SrAgAl3Ga3 in P4mm, -0.5% biaxial strain in the (100) plane
functional: DFT-r2SCAN
lattice parameter c: 7.991 Å
ρ_calc: 4.989 g/cm³
average nearest-neighbour interatomic distance: 2.685 Å
distance from silver to the closest atom in its first coordination shell: 2.604 Å
maximum first-shell Ag–neighbour separation r_max: 2.668 Å
lattice strain perpendicular to the (100) planes: 0.406 %

MnSn2TaO8 in Imm2
functional: DFT-PBEsol
remark: doubtful: the cell isn't fully relaxed
formation energy: -2.03 eV per atom

BaSr2Ti3O9 in P-3m1
functional: SevenNet-0 (machine-learned potential)
remark: without LO-TO splitting
ω_max(Γ): 756 cm^-1

GeTe5 in Cmcm
functional: rVV10
V/N: 34.5 A^3/atom

Hg3STe2 in Imm2
functional: DFT-PBEsol
remark: without LO-TO splitting
ω_max(Γ): 244 cm^-1

Sc2InSbO6 in R3
functional: DFT-PBEsol
low-frequency dielectric constant: 36.1

CoAg in R-3m, +0.8% biaxial strain in the (0001) plane
functional: DFT-HSE06
remark: doubtful: the cells may be in different spin or electronic states, so their differences needn't come from the stated change
net magnetization: 0.97 Bohr magnetons per atom

In3Ga2N4As in I-4m2
functional: PET-OMat-S (machine-learned potential)
C44: 17.47 GPa
ν (Hill average): 0.383
empirical Vickers hardness estimate: 4.079 GPa
longitudinal wave speed c_L in a polycrystal: 4.764 km s⁻¹
shear sound speed (polycrystalline): 2.076 km s⁻¹
Debye temperature Θ_D from the average sound velocity: 275.4 K

demicheleite-(Cl) (BiSCl)
functional: rev-vdW-DF2
calculated minimum direct energy gap: 1.855 eV
measured: band gap = 1.9 eV (powder)

Ta5W3 in R32
functional: DFT-HSE06
mean density of states in a window of roughly ±0.2 eV centred on E_F: 0.688 states/eV per atom

Rb2NaMnH6 in P-3m1
functional: HSEsol
largest single-site spin moment (m_max): 2.145 μB

CaPdO3 in P63/mmc
functional: DFT-HSE06
ρ_calc: 5.103 g/cm³
average nearest-neighbour interatomic distance: 2.111 Å
lattice constant a: 5.268 Å
lattice parameter c: 5.267 Å
average distance from the Ca site to its 18 nearest neighbors: 3.004 Å